{"formula": "ordered Ga₀.₇₅Al₀.₂₅Sb", "sg": "P-43m", "xc": "GGA-PBEsol", "cell volume per atom [Å³ per atom]": 28.8}
{"formula": "BaZrO3", "sg": "R-3", "xc": "MACE-MPA-0 (machine-learned potential)", "cell volume per atom [Å³ per atom]": 17.0, "measured": "BaZrO3 (Pm-3m): volume 14.73 Å³/atom (diffraction)"}
{"formula": "Ga4BP4Sb", "sg": "R3m", "case": "at 3 GPa", "xc": "r²SCAN", "cell volume per atom [Å³ per atom]": 19.4}
{"formula": "CdAt2", "sg": "P42/nmc", "xc": "rVV10", "cell volume per atom [Å³ per atom]": 44.1}
{"formula": "I₄InK₃", "sg": "I4/mmm", "case": "uniaxially strained by +2% along [100]", "xc": "r²SCAN", "cell volume per atom [Å³ per atom]": 44.8}
{"formula": "CuIrLi₄", "sg": "I422", "xc": "PET-OMat-S (machine-learned potential)", "cell volume per atom [Å³ per atom]": 15.6}
{"formula": "Se₄Si₃", "sg": "Pbam", "xc": "r²SCAN", "cell volume per atom [Å³ per atom]": 23.2}
{"formula": "TiV₄W", "sg": "F-43m", "xc": "r²SCAN", "cell volume per atom [Å³ per atom]": 14.3}
{"formula": "KLiTe", "sg": "P-6m2", "xc": "SevenNet-0 (machine-learned potential)", "cell volume per atom [Å³ per atom]": 31.5, "measured": "KLiTe (P4/nmm): volume 30.12 Å³/atom (diffraction)"}
{"formula": "In₃La₄Ni", "sg": "Pmm2", "xc": "GGA-PBEsol", "cell volume per atom [Å³ per atom]": 28.9}
{"formula": "Ag₂Cu", "sg": "Fmmm", "xc": "EAM (force field)", "remark": "doubtful: the cells may differ in a second way, such as a distortion that only some of them made, so their differences needn't come from the stated change", "cell volume per atom [Å³ per atom]": 15.7}
{"formula": "tungstia", "sg": "P-42₁m", "xc": "HSE06", "cell volume per atom [Å³ per atom]": 13.9, "measured": "WO3 (P21/c): volume 13.22 Å³/atom (diffraction)"}
{"formula": "BaSe₂Te", "sg": "P4mm", "xc": "GGA-PBEsol", "cell volume per atom [Å³ per atom]": 30.3}
{"formula": "Au₄V", "sg": "I4/mmm", "case": "(001)-plane biaxial strain: -1.5%", "xc": "MACE-MPA-0 (machine-learned potential)", "cell volume per atom [Å³ per atom]": 17.0}
{"formula": "Ge₂Ni₃Pd", "sg": "P4mm", "xc": "r²SCAN", "cell volume per atom [Å³ per atom]": 12.9}
{"formula": "CoRuV₆", "sg": "Pm-3", "xc": "HISS", "cell volume per atom [Å³ per atom]": 12.5}
{"formula": "Ge₅SiSn₆", "sg": "Cm", "xc": "HSE06", "cell volume per atom [Å³ per atom]": 28.3}
{"formula": "CGe₆Sn", "sg": "P3m1", "case": "uniaxially strained by +1.5% along [0001]", "xc": "MACE-MPA-0 (machine-learned potential)", "cell volume per atom [Å³ per atom]": 22.1}
{"formula": "BaZrSi2O7", "sg": "C2", "xc": "r²SCAN", "cell volume per atom [Å³ per atom]": 13.5}
{"formula": "AgCu", "sg": "R-3m", "xc": "optPBE-vdW", "cell volume per atom [Å³ per atom]": 15.3}
{"formula": "Bi₂S₂Sb₂Se₃Te", "sg": "Cm", "xc": "rVV10", "cell volume per atom [Å³ per atom]": 29.2}
{"formula": "AlBGa₂P₄", "sg": "P3m1", "case": "(10-10)-plane biaxial strain: +1.5%", "xc": "HSE06", "cell volume per atom [Å³ per atom]": 18.6}
{"formula": "AlAu₂InS₂Se₂", "sg": "C2", "case": "(010)-plane biaxial strain: -1%", "xc": "r²SCAN", "cell volume per atom [Å³ per atom]": 24.7}
{"formula": "Nb2TiMo4", "sg": "R3m", "xc": "SevenNet-l3i5 (machine-learned potential)", "cell volume per atom [Å³ per atom]": 16.5}
{"formula": "AgAs₂In₃Se₂", "sg": "P-4m2", "xc": "r²SCAN", "cell volume per atom [Å³ per atom]": 28.3}
{"formula": "InNi₂Y₂", "sg": "Immm", "xc": "GGA-PBEsol", "cell volume per atom [Å³ per atom]": 19.4}
{"formula": "Ba₂LaO₆Ta", "sg": "C2/m", "xc": "WC", "cell volume per atom [Å³ per atom]": 16.0}
{"formula": "Lu₂MgO₆Si", "sg": "I4/m", "xc": "MS-PBEl", "cell volume per atom [Å³ per atom]": 10.1}
{"formula": "KBiO2", "sg": "C2/c", "case": "+3% biaxial strain in the (010) plane", "xc": "PET-MAD-S 1.6+D3(BJ) (machine-learned potential)", "cell volume per atom [Å³ per atom]": 19.2, "measured": "unstrained KBiO2 (C2/c): volume 18.92 Å³/atom (diffraction)"}
{"formula": "Ge₂Ir₂MgY", "sg": "P-3m1", "xc": "GGA-PBEsol", "cell volume per atom [Å³ per atom]": 17.2}
{"formula": "CaCl₂Cs₂I₂", "sg": "I4/mmm", "xc": "MACE-MPA-0 (machine-learned potential)", "cell volume per atom [Å³ per atom]": 42.2}
{"formula": "AgInTe2O8", "sg": "C2/m", "case": "+1.5% biaxial strain in the (001) plane", "xc": "r²SCANh", "cell volume per atom [Å³ per atom]": 16.1}